Calculated properties

cubic Ba₂BiTaO₆ ([111] axis strained uniaxially by +2%) was studied in DFT (PBEsol), where its calculated band gap equals 2.38 eV. Measurements on Ba2BiTaO6 (R-3) find a band gap of 3.2 eV (film, 40 nm, optical absorption).

PbGeO₂ (Cm, #8) (pressurized to 4 GPa) was studied in PBE0@PBE, where its calculated band gap equals 2.62 eV.

ScSb₅O₁₂ (R3̄m, #166) (with the lattice vectors of LaSb₅O₁₂) was studied in DFT (PBE), where its calculated band gap equals 2.81 eV.

Within GLLB-SC, aluminum nitride (AlN) ([112̄0] axis strained by +1.5%, remaining dimensions unchanged) is found to have a calculated band gap of 6.23 eV. Measurements on unstrained AlN (wurtzite, P63mc) find a band gap of 6.2 eV (298 K).